Computed values

| formula | space group | measured | method | sound velocity, longitudinal [km s⁻¹] | transverse elastic wave velocity [km s⁻¹] | characteristic Debye temperature Θ [K] |
|---|---|---|---|---|---|---|
| Cr | Im-3m | longitudinal speed of sound = 6.608 km/s (polycrystal, 293 K), transverse speed of sound = 4005 m/s (293 K), Debye temperature = 610 K | LAK | 7.15 | 4.71 | 639 |
| α-Co | P6<sub>3</sub>/mmc | longitudinal speed of sound = 5.732 km/s, transverse speed of sound = 3000 m/s, Debye temperature = 380 K (hcp, calorimetric, from specific heat between θ/2 and θ) | PBE+D3 | 6.48 | 3.55 | 535 |
| marcasite-type RuSb<sub>2</sub> | - | Debye temperature = 359 K (single crystal, calorimetric, specific heat) | AM05 | 5.18 | 3.05 | 361 |
| hexagonal close-packed Re | - | longitudinal speed of sound = 5.3 km/s, transverse speed of sound = 2930 m/s (hcp), Debye temperature = 415 K (calorimetric, low-temperature specific heat) | optB86b-vdW | 5.44 | 2.93 | 396 |
| zinc-blende AlP | F-43m | Debye temperature = 687 K (300 K) | optB86b-vdW | 7.97 | 4.50 | 538 |
| Ti<sub>2</sub>AlN MAX phase | - | longitudinal speed of sound = 8700 m/s, or 8.7 km/s (211 MAX phase), transverse speed of sound = 5328 m/s (211 MAX phase), Debye temperature = 600 K (211 MAX phase, diffraction) | vdW-DF-cx | 8.66 | 5.31 | 743 |
| K | Im-3m | longitudinal speed of sound = 2600 m/s (bcc, 293 K), transverse speed of sound = 1.22 km/s (293 K), Debye temperature = 91 K (compiled low-temperature limit) | BEEF-vdW | 2.49 | 1.14 | 83.9 |
| CaBi<sub>2</sub> | Cmcm | Debye temperature = 157 K (orthorhombic ZrSi2 type, single crystal, calorimetric, low-temperature specific heat in 500 Oe) | BEEF-vdW | 2.65 | 1.42 | 146 |
| CrSb<sub>2</sub> | Pnnm | Debye temperature = 291.1 K (single crystal, calorimetric, T^3 fit of low-temperature heat capacity) | revPBE | 4.18 | 2.48 | 283 |
| rutile CrO<sub>2</sub> | P4<sub>2</sub>/mnm | - | PBE+D3 | 9.02 | 4.89 | 753 |
| MgNi<sub>3</sub>C | Pm-3m | Debye temperature = 287 K (cubic antiperovskite, ceramic, calorimetric, specific heat at 8 T) | LAK | 6.44 | 3.31 | 487 |
| RbOs2O6 | Fd-3m | Debye temperature = 230 K (beta-pyrochlore, powder, 1 K, calorimetric, specific heat) | r2SCAN+D3 | 5.88 | 3.43 | 466 |
| CrB-type NbB | Cmcm | Debye temperature = 566 K (0 K) | rev-vdW-DF2 | 8.44 | 5.17 | 754 |
| Heusler LiPd2Ge | Fm-3m | Debye temperature = 244 K (from the heat capacity's T³ term, on a polycrystal) | r2SCAN | 4.50 | 1.95 | 258 |
| Ba<sub>4</sub>Ag<sub>3</sub>Ge<sub>20</sub> | Pm-3n | Debye temperature = 231 K (type-I clathrate, diffraction, powder XRD ADPs) | r2SCAN+D3 | 4.06 | 2.14 | 248 |
| hcp Os | - | longitudinal speed of sound = 5750 m/s (polycrystal, 293 K), transverse speed of sound = 3340 m/s (hcp), Debye temperature = 500 K (compiled low-temperature limit) | LAK | 5.87 | 3.49 | 474 |